First-principles data

Formula & Space group & Theory & Mean plasma frequency [eV] & measured \\
\hline
Pt₅P₂ & C2/c & r2SCAN, from the Fermi surface & 3.46 & - \\
Mo₃RaSe₃ & P6₃/m & r2SCAN+rVV10, from the Fermi surface & 2.54 & - \\
1T'-tantalum ditelluride & - & r2SCAN+rVV10, from the Fermi surface & 2.29 & plasma energy = 2.83 eV (in the basal plane, 300 K, ab-plane reflectance) \\
L12 FeNi3 & Pm-3m & PBE, from the Fermi surface & 5.96 & - \\